Simulation summary

| Formula | Space group | System | Method | Remark | Result | observed |
|---|---|---|---|---|---|---|
| sodium nickel oxide NaNi3O6 | No. 63 | - | r2SCAN+U+rVV10 | - | ΔE_f -1.0 eV/atom | - |
| barium germanide Ba2Ge | No. 62 | - | r2SCAN meta-GGA | - | elastic shear modulus 12 GPa; Young's modulus (Y) 32 GPa | - |
| gallium tantalum selenide Ga2TaSe5 | No. 194 | - | r2SCAN+rVV10 | the magnetic order is undecided | total magnetic moment per atom 0.0 μ_B/atom | - |
| palladium iridium sulfide Pd2Ir2S5 | No. 1 | - | r2SCAN+rVV10 | - | cell volume per atom 16 A^3/atom | - |
| cesium neodymium mercury telluride CsNdHgTe3 | No. 63 | (130) surface plane | r2SCAN+rVV10 | - | surface energy σ 0.3 J m⁻² | - |
| NbAs2 (niobium diarsenide) | No. 12 | compare: mixture | GGA-PBEsol | - | PBEsol equilibrium volume 17.71 A^3/atom; PBEsol formation energy -0.593 eV/atom | volume = 18.01 Å³/atom (295 K, diffraction) |
| Ti2MoCr | F-43m | - | r2SCAN meta-GGA | - | cell volume per atom 15 A^3/atom | - |
| intermetallic V3Cr5Ag2 | No. 129 | - | r2SCAN meta-GGA | the magnetic order is undecided | total magnetic moment per atom 0.1 μ_B/atom | - |
| intermetallic FePtGa | No. 194 | - | r2SCAN meta-GGA | - | bulk modulus B 175 GPa | - |
| BaNiTe3 | C2/m | - | r2SCAN meta-GGA | the magnetic order is undecided | total magnetic moment per atom 0.0 μ_B/atom | - |
| BC3N | R-3m | - | r2SCAN meta-GGA | - | theoretical density 2.20 g/cm3; signed distance to the hull of all other phases (positive above) 4 meV atom⁻¹; cohesive energy E_c 7.31 eV/atom; density of states at the Fermi level 0.00 per eV per atom | - |
| lithium niobium manganese hydride Li6Nb4Mn5H30 | No. 79 | - | r2SCAN meta-GGA | - | ΔE_f -0.2 eV/atom | - |